C15 NaAu2
functional: PET-MAD-S 1.6 (machine-learned potential)
G_VRH: 27.58 GPa
VRH-averaged elastic modulus E: 73.64 GPa
elastic constant C11: 99.37 GPa
elastic constant C12: 62.03 GPa
elastic constant C44: 35.82 GPa
VRH Poisson's ratio: 0.335

HgAgClBr (space group P3m1, No. 156)
functional: PET-OMat-S (machine-learned potential)
G_VRH: 1.40 GPa
VRH-averaged elastic modulus E: 4.10 GPa
elastic constant C11: 18.51 GPa
elastic constant C12: 16.70 GPa
elastic constant C13: 21.19 GPa
elastic constant C33: 40.26 GPa

AlGa3In2Sb6 (space group P3m1, No. 156)
functional: PET-MAD-S 1.6 (machine-learned potential)
G_VRH: 25.42 GPa
VRH-averaged elastic modulus E: 64.45 GPa
elastic constant C11: 83.13 GPa
elastic constant C12: 30.55 GPa
elastic constant C13: 22.46 GPa
elastic constant C33: 98.68 GPa

ZnCdSe2 (space group P3m1, No. 156)
functional: PBEsol
G_VRH: 19.64 GPa
VRH-averaged elastic modulus E: 52.81 GPa
elastic constant C11: 81.00 GPa
elastic constant C12: 44.19 GPa
elastic constant C13: 38.74 GPa

wurtzite InP (space group P63mc)
functional: BLYP+D3
G_VRH: 29.18 GPa
VRH-averaged elastic modulus E: 73.95 GPa
elastic constant C11: 95.26 GPa
elastic constant C12: 36.82 GPa
elastic constant C13: 23.66 GPa
experimental value: InP (F-43m): shear modulus 34 GPa; InP (zincblende, F-43m): Young's modulus 92 GPa (single crystal, 300 K, any direction within (111) plane, derived from measured elastic constants, ultrasound velocity)

CoMnCs2I6 (space group P-3m1, No. 164)
functional: PET-OMat-S (machine-learned potential)
G_VRH: 3.11 GPa
VRH-averaged elastic modulus E: 8.39 GPa
elastic constant C11: 15.79 GPa
elastic constant C12: 6.90 GPa
elastic constant C13: 2.91 GPa
elastic constant C33: 26.44 GPa

Sn2SSe (space group R-3m, No. 166)
functional: PBE
G_VRH: 29.91 GPa
VRH-averaged elastic modulus E: 75.03 GPa
elastic constant C11: 88.42 GPa
elastic constant C12: 26.38 GPa
elastic constant C13: 37.86 GPa
elastic constant C33: 76.50 GPa

AlGaSc2O6 (space group R3, No. 146)
functional: SevenNet-0 (machine-learned potential)
G_VRH: 83.58 GPa
VRH-averaged elastic modulus E: 219.7 GPa
elastic constant C11: 326.3 GPa
elastic constant C12: 158.1 GPa
elastic constant C13: 127.5 GPa
elastic constant C33: 302.1 GPa

Ti2TaVSi4 (space group Pmm2)
functional: PET-OMat-S (machine-learned potential)
G_VRH: 40.02 GPa
VRH-averaged elastic modulus E: 108.9 GPa
VRH Poisson's ratio: 0.360
vL (polycrystal): 5.439 km/s
transverse acoustic velocity vT in polycrystalline form: 2.543 km/s
Debye temperature from elastic constants: 347.5 K

HgZn5Se6 (space group P3m1, No. 156)
functional: Stillinger-Weber (force field)
G_VRH: 25.67 GPa
VRH-averaged elastic modulus E: 67.65 GPa
elastic constant C11: 103.0 GPa
elastic constant C12: 46.18 GPa
elastic constant C13: 40.69 GPa
elastic constant C33: 95.80 GPa

diphosphorus trioxide (P2O3) (space group Fd-3m, No. 227)
functional: SevenNet-l3i5+D3(BJ) (machine-learned potential)
G_VRH: 4.21 GPa
VRH-averaged elastic modulus E: 10.64 GPa
elastic constant C11: 11.12 GPa
elastic constant C12: 5.75 GPa
elastic constant C44: 5.68 GPa
VRH Poisson's ratio: 0.265

Al3AsSb2 (space group P3m1, No. 156)
functional: PET-OMat-S (machine-learned potential)
G_VRH: 30.16 GPa
VRH-averaged elastic modulus E: 76.09 GPa
elastic constant C11: 95.95 GPa
elastic constant C12: 36.51 GPa
elastic constant C13: 25.03 GPa
elastic constant C33: 113.6 GPa

TlZr3 (space group Pm-3n, No. 223)
functional: SevenNet-0 (machine-learned potential)
G_VRH: 14.08 GPa
VRH-averaged elastic modulus E: 40.19 GPa
elastic constant C11: 146.0 GPa
elastic constant C12: 64.85 GPa
elastic constant C44: 5.62 GPa
VRH Poisson's ratio: 0.427

NaCuSnN2 (space group P-4m2)
functional: PET-MAD-S 1.6 (machine-learned potential)
G_VRH: 24.65 GPa
VRH-averaged elastic modulus E: 66.23 GPa
elastic constant C11: 134.6 GPa
elastic constant C12: 83.33 GPa
elastic constant C13: 34.67 GPa
elastic constant C33: 91.79 GPa

titania (TiO2) (space group C2/c, No. 15)
functional: PET-MAD-S 1.6 (machine-learned potential)
G_VRH: 12.69 GPa
VRH-averaged elastic modulus E: 33.81 GPa
VRH Poisson's ratio: 0.332
vL (polycrystal): 4.291 km/s
transverse acoustic velocity vT in polycrystalline form: 2.153 km/s
Debye temperature from elastic constants: 284.4 K
experimental value: TiO2 (P42/mnm): longitudinal speed of sound 9.26 km/s (Voigt-Reuss-Hill average of measured elastic constants), transverse speed of sound 5.14 km/s (Voigt-Reuss-Hill average of measured elastic constants); TiO2 (phase not stated): Poisson's ratio 0.28 (polycrystal, 298 K); TiO2 (rutile, P42/mnm): shear modulus 109.48 GPa (single crystal, 298 K, Hill average from single-crystal constants, Brillouin scattering), Young's modulus 277 GPa, Debye temperature 781 K (from elastic constants, averaged acoustic velocities)

CuCo (space group R-3m, No. 166)
functional: PET-OMat-S (machine-learned potential)
G_VRH: 70.31 GPa
VRH-averaged elastic modulus E: 185.2 GPa
energy relative to the P-6m2 phase: -12.72 meV/atom
VRH Poisson's ratio: 0.317
vL (polycrystal): 5.405 km/s
transverse acoustic velocity vT in polycrystalline form: 2.796 km/s

Hf2Rb2O5 (space group P4/mmm, No. 123)
functional: SevenNet-l3i5 (machine-learned potential)
G_VRH: 42.80 GPa
VRH-averaged elastic modulus E: 110.8 GPa
elastic constant C11: 169.7 GPa
elastic constant C12: 125.2 GPa
elastic constant C13: 42.61 GPa
elastic constant C33: 109.9 GPa

SiC (space group R-3m)
functional: GFN1-xTB (tight binding)
G_VRH: 124.9 GPa
VRH-averaged elastic modulus E: 309.3 GPa
elastic constant C11: 382.0 GPa
elastic constant C12: 105.7 GPa
elastic constant C13: 85.02 GPa
elastic constant C33: 459.9 GPa
experimental value: SiC (alpha, P63mc): shear modulus 192 GPa (293 K); SiC (phase not stated): Young's modulus 470 GPa (293 K)

2H-aluminium phosphide
functional: MACE-MPA-0 (machine-learned potential)
G_VRH: 43.05 GPa
VRH-averaged elastic modulus E: 111.7 GPa
elastic constant C11: 152.6 GPa
elastic constant C12: 69.24 GPa
elastic constant C13: 50.71 GPa
elastic constant C33: 180.5 GPa

Pb2NaCsBr6 (space group P4/mmm, No. 123)
functional: PET-OMat-S+D3(BJ) (machine-learned potential)
G_VRH: 8.54 GPa
VRH-averaged elastic modulus E: 22.32 GPa
elastic constant C11: 45.72 GPa
elastic constant C12: 7.18 GPa
elastic constant C13: 5.50 GPa
elastic constant C33: 44.71 GPa

Ni2Na (space group Fd-3m, No. 227)
functional: PET-OMat-S (machine-learned potential)
G_VRH: 49.59 GPa
VRH-averaged elastic modulus E: 124.4 GPa
elastic constant C11: 144.0 GPa
elastic constant C12: 54.73 GPa
elastic constant C44: 53.20 GPa
VRH Poisson's ratio: 0.255

Zn2SeTe (space group P3m1, No. 156)
functional: PET-OMat-S (machine-learned potential)
G_VRH: 22.71 GPa
VRH-averaged elastic modulus E: 58.63 GPa
elastic constant C11: 79.05 GPa
elastic constant C12: 35.54 GPa
elastic constant C13: 24.27 GPa
elastic constant C33: 94.59 GPa

Mn3CoNi8 (space group P4/mmm)
functional: SevenNet-l3i5 (machine-learned potential)
G_VRH: 73.87 GPa
VRH-averaged elastic modulus E: 194.5 GPa
elastic constant C11: 227.8 GPa
elastic constant C12: 140.7 GPa
elastic constant C13: 153.5 GPa
elastic constant C33: 241.0 GPa

Ag3Co (space group R-3m, No. 166)
functional: EAM (force field)
G_VRH: 42.02 GPa
VRH-averaged elastic modulus E: 112.9 GPa
elastic constant C11: 194.3 GPa
elastic constant C12: 92.74 GPa
elastic constant C13: 77.41 GPa
elastic constant C33: 194.5 GPa